DFT results

With hybrid DFT (HSE06), we obtain for Bi substituting for Nb in Nb2C in P-3m1 (1 in 18) (remark: doubtful: it includes the strain energy of another functional's geometry) a substitution energy of 4.41 eV.
In the lab, BBr2KO3Zn2 (R32) shows an optical gap of 6.01 eV (UV absorption edge). With hybrid DFT (HSE06), we obtain for BBr₂KO₃Zn₂ in R32, No. 155 a theoretical widest gap near the Fermi level of 5.139 eV and a theoretical gap between filled and empty levels of 5.139 eV.
With r2SCAN+D3(BJ), we obtain for Sb3AsTe3 in Pm a density of states within about 0.4 eV of the Fermi level of 0.158 states/eV per atom.
With hybrid DFT (HSE06), we obtain for Ba₂Sb₂Zn in Cmc2₁, No. 36 a theoretical band gap of 0.82 eV.
With HSE12s+SOC, we obtain for Nb₃Ta₄ in P6/mmm, No. 191 a volume of 18.4 Å³/atom.
With HSE12, we obtain for AsBa₂GeN(010) in P2₁/m, No. 11 (6.3 Å film) a theoretical band gap of 0.85 eV.
Calculations on the (100) surface of BaTiO3 in C2/m (12.9 Å film) with HISS yield an ionization energy of 6.60 eV.
Calculations on oxygen-site fluorine (2-fold site) in HgO₆PdRh₂ in Cmmm, No. 65 (1 in 18) with hybrid DFT (HSE06) yield a density of states within about 0.4 eV of the Fermi level of 0.249 states/eV per atom.
With DFT (LDA), we obtain for an isolated sheet of ordered Sn₀.₅Ge₀.₅SSe in P2₁/m, No. 11 (4 layers) a theoretical smallest direct gap of 0.323 eV.
Calculations on AgPd₂Sn₄ in R3̄m, No. 166 with DFT (r2SCAN) yield a density of states within about 0.4 eV of the Fermi level of 0.366 states/eV per atom.
Calculations on Au₄ScV(110) in P4/mmm, No. 123 (9.7 Å film) with hybrid DFT (HSE06) yield a work function of 4.22 eV.
With HSE12, we obtain for CoPdPt₂(112̄0) in R3̄m, No. 166 (8.1 Å film) a density of states within about 0.2 eV of the Fermi level of 0.229 states/eV per atom, a spin polarisation near the Fermi level of -17.19 % and a largest spin moment on one atom of 2.545 μB.
Calculations on the (110) surface of Ca4Mg5Sc in P4/mmm (5.4 Å film) with DFT (r2SCAN) yield a mean distance to the nearest neighbour of 3.172 Å, a distance between the film's outermost nuclei of 3.180 Å and a shortest distance between two atoms of 2.935 Å.
With MS-B86bl, we obtain for the neutral zinc vacancy (site 1 of 4) in ordered Cd₀.₂Zn₀.₈S₀.₄Te₀.₆ in Cm, No. 8 (30-atom cell, from the pure elements) (remark: doubtful: it includes the strain energy of another functional's geometry) a defect formation energy of 2.26 eV.
Calculations on the neutral indium vacancy in ordered In₀.₅Ga₀.₂₅Al₀.₂₅As in P4̄m2, No. 115 (32-atom cell, from the pure elements) with hybrid DFT (HSE06) (remark: doubtful: it includes the strain energy of another functional's geometry) yield a defect formation energy of 4.34 eV.
With WC, we obtain for a neutral Ga vacancy (site 4 of 5) in Sr2MgGa7 in P-4m2 (30-atom cell) a density of states within about 0.4 eV of the Fermi level of 0.335 states/eV per atom.
Calculations on the neutral tin self-interstitial in Pb₄SSnTe₄ in C2/m, No. 12 (30-atom cell) with DFT (r2SCAN) yield a largest shift of a host atom of 0.863 Å.
With HISS, we obtain for a sheet of HfTiSnS6 in Cm (3 layers) a theoretical smallest direct gap of 2.111 eV and a hole mass (harmonic mean over directions) of 0.402 m_e.
With DFT-PBEsol, we obtain for cadmium-site vanadium (site 3 of 3) in ordered Mg₀.₁₂₅Cd₀.₈₇₅Te in I4̄2m, No. 121 (1 in 14) a theoretical gap between filled and empty levels of 0.000 eV.
With LAK, we obtain for chromium disilicide(010) in Fddd, No. 70 (9.5 Å film) (remark: doubtful: it includes the strain energy of another functional's geometry) a surface energy of 1.67 J/m2.
With MACE-MPA-0 (machine-learned potential), we obtain for titanium-site niobium in Al₇Ti in C2/m, No. 12 (1 in 9) a substitution energy of 0.13 eV.
Calculations on BaGa₂Ni₂(100) in I4/mmm, No. 139 (10.4 Å film) with DFT (r2SCAN) yield a mean distance to the nearest neighbour of 2.585 Å, a distance between the film's outermost nuclei of 8.616 Å and a shortest distance between two atoms of 2.377 Å.
With optB88-vdW, we obtain for IrPtZr₄(101) in P4/mcc, No. 124 (8.4 Å film) (remark: doubtful: it includes the strain energy of another functional's geometry) a surface energy of 2.01 J/m2.
Calculations on ordered GeS₀.₄Se₀.₄Te₀.₂ in Cm, No. 8 with rev-vdW-DF2 yield an energy of formation of -0.31 eV/atom.
With DFT-PBEsol, we obtain for tin-site gallium (site 2 of 4) in La₃Ru₂Sn₇ in P2/m, No. 10 (1 in 14) a substitution energy of 0.25 eV.
With hybrid DFT (HSE06), we obtain for nitrogen-site sulfur (next to 1 B) in B₂La₂N₃Ni₂Y in I4/mmm, No. 139 (1 in 15) a density of states within about 0.4 eV of the Fermi level of 0.258 states/eV per atom.
With hybrid DFT (HSE06), we obtain for the (110) surface of Cu5Al4 in I4/mmm (22.2 Å film) (remark: doubtful: it includes the strain energy of another functional's geometry) a surface energy of 1.41 J/m2.
With DFT (r2SCAN), we obtain for a slab model of the (112̄0) surface of LaO₂Y (about 13 Å thick (on the ordered crystal's own axes), with Sc for the outermost La) a density of states within about 0.2 eV of the Fermi level of 0.322 states/eV per atom.
Calculations on Al₂MoTi(010) in Imm2, No. 44 (12.6 Å film) with OFR2 (remark: doubtful: it includes the strain energy of another functional's geometry) yield a surface energy of 1.96 J/m2.
With hybrid DFT (HSE06), we obtain for vanadium-site germanium in Cl₆CsV in F4̄3m, No. 216 (1 in 4) a theoretical widest gap near the Fermi level of 1.772 eV, a net spin moment of the cell of 1 μB and a largest spin moment on one atom of 0.121 μB.
With optB88-vdW, we obtain for mercury-site aluminum in ordered Cd₀.₂₅Hg₀.₂₅Zn₀.₅Te in Cm, No. 8 (1 in 4) (remark: doubtful: it includes the strain energy of another functional's geometry) a substitution energy of -0.28 eV.
Calculations on Na substituting for Fe (next to 4 Fe and 4 Si) in Fe3Si in Fm-3m (1 in 24) with hybrid DFT (HSE06) yield a density of states within about 0.4 eV of the Fermi level of 0.311 states/eV per atom, a spin polarisation near the Fermi level of -37.90 %, a net spin moment of the cell of 58.83 μB and a largest spin moment on one atom of 3.051 μB.